Computed values

Fe5PtNi4 in Pmmm, (110) surface, 4.2 Å film | r2SCAN meta-GGA | net spin moment: 1.86 μ_B/atom
cubic CsNbO3 (cesium niobate) in Pm-3m | MACE-MPA-0 (machine-learned potential) | longitudinal wave velocity of the polycrystalline aggregate: 6.877 km s⁻¹ | transverse wave speed cT in a polycrystalline solid: 4.010 km s⁻¹ | Debye characteristic temperature from elastic data: 541.8 K
monoclinic ordered MoSe1.25S0.75 in Cm | r2SCAN+D3(BJ) | lattice parameter a: 11.26 Å | lattice parameter b: 6.506 Å | lattice constant c: 7.453 Å | ρ: 6.192 g cm⁻³ | average nearest-neighbor distance: 2.452 Å | conventional unit-cell parameter β: 120.7 deg
Re3Co in P63/mmc, (10-10) surface, 4.6 Å film | DFT (PBE) | density of states N(E) averaged over approximately EF ± 0.2 eV: 1.097 states/eV per atom
triclinic Bi3SbTe6 in P1, As substituting for Te (site 1 of 6), 1/18 substitution | optB88-vdW | theoretical gap between the highest occupied and lowest unoccupied levels: 0.000 eV
hcp cobalt | DFT (PBEsol) | net spin moment: 1.55 μ_B/atom; vs experiment: saturation moment per atom 1.71 μB (hcp)
(100) tetragonal ErRuNiSi2 surface in I-4m2, thickness t = 4.0 Å | DFT (PBE) | work function: 4.23 eV
cubic ThIr2 in Fd-3m | TPSS | density of states N(E) averaged over approximately EF ± 0.4 eV: 0.831 states/eV per atom
tetragonal SrLaAlO4 (strontium lanthanum aluminate) in I4mm, Br substituting for O (site 2 of 3), 1/20 substitution | DFT (PBEsol) | lattice parameter a: 3.770 Å | lattice constant c: 12.84 Å | average distance from the impurity site to its closest neighbour: 2.541 Å | volume change per atom: 4.132 %
monoclinic Mg2Be4PN3 in Cm | DFT (PBEsol) | mean atomic volume: 9.5 Å3/atom
tetragonal FeCoNi in I4mm | MEAM (force field) | C44: 84.81 GPa
monoclinic In3Al2GaSe6 in Cm | DFT-LDA (remark: doubtful: it includes the strain energy of another functional's geometry) | heat of formation: -0.52 eV/atom
hexagonal ordered Ta0.5Nb0.5C in P-6m2 | DFT-LDA | density of states N(E) averaged over approximately EF ± 0.4 eV: 0.382 states/eV per atom
(11-20) rhombohedral GaAlNAs surface in R3m, thickness t = 5.3 Å | DFT (PBEsol) | valence band maximum below the vacuum level: 4.80 eV
triclinic ordered Si0.375Ge0.625 in P1 | DFT (PBEsol) | mean atomic volume: 19.8 Å3/atom
(001) scheelite zirconium germanate surface, thickness t = 8.0 Å | DFT (PBE) | EA: 3.85 eV
LuGa3 in Pm-3m | r2SCAN meta-GGA | lattice parameter a: 4.170 Å; vs experiment: a = 4.169 Å (diffraction)
HgSO4 (mercuric sulfate), Au substituting for Hg in a sheet, 1/4 substitution | DFT (PBE) | ΔE_sub: 1.69 eV
GeBi2Sb2Te7 in P-3m1, neutral Bi-on-Sb antisite, 36-atom cell, from the pure elements | rev-vdW-DF2 | defect formation enthalpy ΔHf: -0.25 eV
monoclinic ordered Ba0.5Sr0.5Ga2Te4 in C2, neutral Te monovacancy (site 2 of 4), 28-atom simulation cell, with respect to the elemental phases | DFT (PBEsol) | defect formation enthalpy ΔHf: 1.77 eV
(100) tetragonal ordered AgI0.5Br0.5 surface in P4/nmm, thickness t = 8.6 Å | DFT (PBE) | theoretical direct band gap: 1.454 eV
SnBi, (100) slab, approx. thickness 9 Å, In instead of the outermost Sn | r2SCAN meta-GGA | work function: 4.20 eV
TiCoNiSi6 in P3m1 | DFT (PBE) | density of states N(E) averaged over approximately EF ± 0.4 eV: 0.295 states/eV per atom
cassiterite (tin dioxide), (100) facet, thickness t = 7.2 Å | DFT (PBEsol) | E_surf: 1.29 J/m^2